DFT results

When NbRuFeIn intermetallic (space group F-43m, no. 216) (+3% biaxial strain in the (001) plane, other dimensions held) is calculated with MACE-MPA-0 (machine-learned potential), the energy relative to the unstrained cell is 32.15 meV/atom and the mean in-plane stress, positive in tension is 9.972 GPa.
We ran r2SCAN meta-GGA on ruthenium sulfide (RuS2) (space group Pnnm, no. 58) and found that its density is 5.954 g/cm³, its mean distance to the nearest neighbour is 2.265 Å, its lattice constant a is 4.560 Å, its lattice constant b is 5.646 Å, its lattice constant c is 3.579 Å and its mean distance from the Ru site to its 6 nearest neighbours is 2.351 Å. When RuS2 (pyrite, Pa-3) is measured, the density is 6.248 g/cm³ (298 K, X-ray diffraction).
We ran PBEsol+DMFT on MnFe9CoPt (space group I4/mmm) (I4/mmm order with 0% unlike pairs) and found that its calculated band gap is 0.00 eV.
When RhC4N2H4Br2 (space group Cmmm) is calculated with DFT-LDA (remark: doubtful), the volume is 11.4 Å³/atom.
We ran optB88-vdW on PbGe2SSe2 (space group P3m1, no. 156) and found that its volume is 25.7 Å³/atom.
When FeZn6Ga6 intermetallic (space group C2/m, no. 12) is calculated with MACE-MPA-0 (machine-learned potential) (remark: doubtful: it relaxed to a cell whose proportions differ from the given one's by over 8%), the shear modulus (Hill average) is 21.63 GPa, the Young's modulus (Hill average) is 58.34 GPa, the Poisson's ratio (Hill average) is 0.349, the longitudinal speed of sound in a polycrystal is 3.658 km/s, the transverse speed of sound in a polycrystal is 1.763 km/s and the elastic Debye temperature is 234.6 K.
When WIr2Ga (space group P4/mmm) is calculated with DFT (PBEsol) (remark: without LO-TO splitting), the top optical phonon is 230 cm-1.
We ran DFT (PBEsol) on Lu5Cu4Al intermetallic (space group P4/mmm, no. 123) and found that its lowest optical phonon at the zone centre (negative if imaginary) is 41.77 cm⁻¹.
We ran r2SCAN meta-GGA on TaCo4Si5 (space group P4/mmm) and found that its energy of formation is -0.25 eV/atom.
When CuMoO4-III (+1% biaxial strain in the (001) plane) is calculated with DFT (PBEsol), the density of states within about 0.4 eV of the Fermi level is 0.335 states/eV per atom and the largest spin moment on one atom is 0.000 μB.
When La2Ni3MnGa4 intermetallic (space group P-4m2, no. 115) is calculated with DFT-LDA, the calculated band gap is 0.00 eV.
When Ba2Ca2AsBiS (space group I4mm) (on the lattice of Ba2Ca2SbBiS) is calculated with r2SCAN meta-GGA, the hole mass (harmonic mean over directions) is 0.306 m_e.
When Zr2Pt3Pd3 intermetallic (space group Pmmm, no. 47) is calculated with r2SCAN meta-GGA, the volume is 16.1 Å³/atom.
When yttrium bismuth oxide (Y2BiO2) (space group I4/mmm, no. 139) (+1.2% uniaxial strain along [100]) is calculated with DFT (PBEsol), the volume is 19.7 Å³/atom.
We ran HSE06+D3(BJ) on C8H6N2O2S4 (space group P-1) (remark: doubtful: it includes the strain energy of another functional's geometry) and found that its energy of formation is -0.18 eV/atom.
When rubidium fluoride (RbF) (space group R3m, no. 160) is calculated with HSE06 hybrid DFT, the density is 3.776 g/cm³, the mean distance to the nearest neighbour is 2.835 Å, the lattice constant a is 3.926 Å, the lattice constant c is 20.65 Å and the mean distance from the F site to its 6 nearest neighbours is 2.846 Å. In experiments on RbF (NaCl structure, Fm-3m), the density is 3.8665 g/cm³.
When MoCo2Ni (space group I-4m2) is calculated with DFT (PBEsol), the energy of formation is -0.03 eV/atom.
We ran HSE06 hybrid DFT on La2RhIn4Ge2 (space group I4/mmm) (on the lattice of La2RhAl4Ge2) and found that its calculated band gap is 0.00 eV.
When CdHgSSe (space group P3m1, no. 156) is calculated with DFT (PBEsol), the energy of formation is -0.37 eV/atom.
We ran DFT (PBEsol) on strontium scandium sulfide (SrScS2) (space group P4/mmm, no. 123) and found that its volume is 21.5 Å³/atom.
When NbW2Se2Te4 (space group P3m1, no. 156) is calculated with r2SCAN+rVV10, the energy of formation is -0.38 eV/atom.
We ran MACE-MPA-0 (machine-learned potential) on tantalum niobium vanadium carbide (TaNbV2C3) (space group R3m, no. 160) (remark: without LO-TO splitting) and found that its top optical phonon is 613 cm-1.
When wurtzite HgTe (space group P63mc) is calculated with r2SCAN meta-GGA, the volume is 35.6 Å³/atom. In the lab, HgTe (F-43m) shows a volume of 33.85 Å³/atom (diffraction).
We ran DFT (PBEsol) on InAlPAs (space group Pmm2, no. 25) (+3% uniaxial strain along [001], other dimensions held) (remark: doubtful) and found that its mean electronic relative permittivity is 11.15 and its long-wavelength refractive index (mean over directions) is 3.339.